DFT results

CaPdAu4 [Amm2] by BEEF-vdW => average volume per atom 21.4 Å3/atom
In2Cu2SeSTe2 [No. 5] by HSE06 => average volume per atom 26.7 Å3/atom
NiBa2Ge [No. 8] by PET-OMat-S (machine-learned potential) => average volume per atom 36.3 Å3/atom
LiZnPO4 [I-4], -1% uniaxial strain along [100] by optB88-vdW+U => average volume per atom 11.6 Å3/atom; vs experiment: unstrained LiZnPO4 (Cc): volume 11.97 Å³/atom (diffraction)
SnCs2BrI3 [No. 71] by r2SCAN => average volume per atom 49.7 Å3/atom
AgBaO2 [No. 123] by r2SCAN-L => average volume per atom 16.8 Å3/atom
AlPtRh2 [No. 123] by r2SCAN => average volume per atom 14.0 Å3/atom
PdSc2Si2 [No. 127] by PET-OMAD-S (machine-learned potential) => average volume per atom 16.5 Å3/atom
ScMg3AlO6 [R3m] by r2SCAN => average volume per atom 11.1 Å3/atom
ZnHgYLa [No. 216] by PET-OMat-S (machine-learned potential) => average volume per atom 26.7 Å3/atom
AgLuOS [No. 67] by SevenNet-0 (machine-learned potential) => average volume per atom 17.2 Å3/atom
LaPt2Al2B [P4/mmm] by vdW-DF => average volume per atom 18.5 Å3/atom